DFT results

r²SCAN gives Sn6PdSe2 (#189) a density of states within about 0.2 eV of the Fermi level of 0.391 states/eV per atom.

WC predicts that NaZn2AlSe4 (#121) (remark: doubtful: it includes the strain energy of another functional's geometry) has a formation energy of -0.79 eV/atom.

HSE06+D3(BJ) gives C30H16N9 (#2) (at 1 GPa) a net magnetic moment of 0.02 μB/atom.

Experiment gives Pd2Si (P-62m) a formation enthalpy of -240 kJ/mol, or -0.828 eV/atom (298 K). PET-OMAD-S (machine-learned potential) predicts that Pd2Si (#194) has a formation energy of -0.61 eV/atom.

r²SCAN gives H8NC3Cl (#14) (+2.4% uniaxial strain along [010], other dimensions held) a hole mass (harmonic mean over directions) of 3.477 m_e.

HSE gives MnAu2 (#139) a density of states within about 0.2 eV of the Fermi level of 0.307 states/eV per atom, a spin polarisation near the Fermi level of -22.64 %, a shear modulus (Hill average) of 25.99 GPa, a Young's modulus (Hill average) of 72.55 GPa, an elastic constant C11 of 118.8 GPa and an elastic constant C12 of 115.4 GPa.

r²SCAN gives Ta2Ag9Ni (#123) a lattice constant a of 4.119 Å, a lattice constant c of 12.03 Å, a density of 11.32 g/cm³ and a mean distance to the nearest neighbour of 2.848 Å.

In experiments on KHF2 (I4/mcm), the volume is 13.68 Å³/atom (diffraction). SevenNet-0 (machine-learned potential) predicts that KHF2 (#194) has a volume of 17.8 Å³/atom.

GGA-PBEsol gives MnRuRhGa (#160) (at 6 GPa) a change in volume of -2.424 %.

rev-vdW-DF2 gives Al2NP (#160) (-0.8% biaxial strain in the (10-10) plane) an energy relative to the unstrained cell of 1.451 meV/atom and a mean in-plane stress, positive in tension of -1.963 GPa.

r²SCAN predicts that CdZnSnO4 (Pmma) has a computed band gap of 1.06 eV.

mBEEF predicts that MgSnBi2 (I-42d) has a formation energy of -0.03 eV/atom.

r²SCAN predicts that Zr6GaAl (#187) has a formation energy of -0.32 eV/atom.

r²SCAN gives Ba3HfMn2O9 (#164) (+1.5% shear strain between [0001] and [11-20]) a mean distance to the nearest neighbour of 2.107 Å, a shortest distance from Ba to its first shell of neighbours of 2.738 Å and a longest distance from Ba to its first shell of neighbours of 2.903 Å.

GGA-PBEsol gives Nb4Ru5Cu (#12) a bulk modulus of 247 GPa.

SevenNet-0 (machine-learned potential) gives SrCd2As2 (#164) (+1.6% uniaxial strain along [0001], other dimensions held) a lowest optical phonon at the zone centre (negative if imaginary) of 50.83 cm⁻¹.